DFT-LDA predicts that NbCu₂Al (Fm3̄m) has a mean density of states in a window of roughly ±0.2 eV centred on EF of 0.710 states/eV per atom, a mean carrier speed at the Fermi energy of 3.038 10⁵ m/s, an arithmetic mean of the Voigt and Reuss shear moduli of 44.19 GPa, a Young's modulus (Voigt–Reuss–Hill average) of 122.5 GPa, a stiffness matrix element C11 of 204.4 GPa and a stiffness matrix element C12 of 165.8 GPa.

GGA-PBEsol gives alpha-Sn (Fd3̄m) (uniaxial strain ε = -2% along [111]) a mean density of states in a window of roughly ±0.2 eV centred on EF of 0.071 states/eV per atom, a strain energy of 2.476 meV atom⁻¹ and a σ (uniaxial, tension positive) of -1.213 GPa.

WC gives CuNi2Si (Fm-3m) (on the lattice of LiNi2Si) a mean density of states in a window of roughly ±0.2 eV centred on EF of 0.498 states/eV per atom, a mean carrier speed at the Fermi energy of 6.194 10⁵ m/s and a maximum spin magnetic moment on a single atom of 0.000 Bohr magnetons.

When HfC (Fm-3m) is measured, the shear modulus is 193 GPa (B1 NaCl), the Young's modulus is 400 GPa (293 K), the C11 is 500 GPa (B1 NaCl, 298 K), the C12 is 114 GPa (B1 NaCl, 298 K) and the C44 is 180 GPa. GGA-PBEsol predicts that B1 HfC has a mean density of states in a window of roughly ±0.2 eV centred on EF of 0.144 states/eV per atom, an arithmetic mean of the Voigt and Reuss shear moduli of 191.4 GPa, a Young's modulus (Voigt–Reuss–Hill average) of 459.4 GPa, a stiffness matrix element C11 of 553.0 GPa, a stiffness matrix element C12 of 106.7 GPa and a stiffness matrix element C44 of 172.7 GPa.

GGA-PBE predicts that Ti₂CGe MAX phase (+3% isotropic strain within the (0001) plane) has a mean density of states in a window of roughly ±0.2 eV centred on EF of 0.419 states/eV per atom.

r²SCAN gives RuPtAgAl (F4̄3m) a mean density of states in a window of roughly ±0.2 eV centred on EF of 0.850 states/eV per atom, a mean carrier speed at the Fermi energy of 3.792 10⁵ m/s, an arithmetic mean of the Voigt and Reuss shear moduli of 58.31 GPa, a Young's modulus (Voigt–Reuss–Hill average) of 159.4 GPa, a stiffness matrix element C11 of 241.7 GPa and a stiffness matrix element C12 of 179.0 GPa.

GGA-PBEsol predicts that Ga₂CS (P6₃/mmc) has a mean density of states in a window of roughly ±0.2 eV centred on EF of 0.173 states/eV per atom, a stiffness matrix element C11 of 239.2 GPa, a stiffness matrix element C12 of 106.8 GPa, a stiffness matrix element C13 of 59.07 GPa, a stiffness matrix element C33 of 287.5 GPa and a stiffness matrix element C44 of -0.47 GPa.

r²SCAN gives RhTe (P63/mmc) a mean density of states in a window of roughly ±0.2 eV centred on EF of 0.588 states/eV per atom and a mean carrier speed at the Fermi energy of 5.586 10⁵ m/s.